Simulation summary

- NaCaFeN2 (P212121): r2SCAN volume 14 Å3/atom
- Ca2GeSiN4 (Cm): HSE06 volume 13 Å3/atom
- UPd2Al3 (P6/mmm): r2SCAN volume 18 Å3/atom
- LuSc2Pt4In (R-3m): r2SCAN volume 18 Å3/atom
- Th2OCl (P-3m1): r2SCAN+rVV10 volume 23 Å3/atom
- KVMoF6 (Ima2): r2SCAN+U volume 18 Å3/atom
- B2SO6 (P43212): PBE0 volume 11 Å3/atom
- UGa2 (P6/mmm): r2SCAN volume 21 Å3/atom; vs measured: volume = 20.52 Å³/atom (diffraction)
- MnPdF6 (P21/c): r2SCAN+U volume 13 Å3/atom
- V2Rh6B (Fm-3m): r2SCAN volume 13 Å3/atom
- La2CrN4 (P21/m): r2SCAN+rVV10 volume 15 Å3/atom
- strontium mononitride (SrN) (C2/m): PBEsol volume 21 Å3/atom